Crystal	Space group	observed	Functional	Remark	Result
spinel Ga₂O₄Zn	-	-	r²SCANh	the highest of several	longitudinal-optical (LO) phonon frequency at the Brillouin zone center 684 cm⁻¹
B19 PdTi	Pmma	PdTi (Pm-3m): volume 16.08 Å³/atom (diffraction)	r²SCAN+D3	-	average volume per atom 15 Å³/atom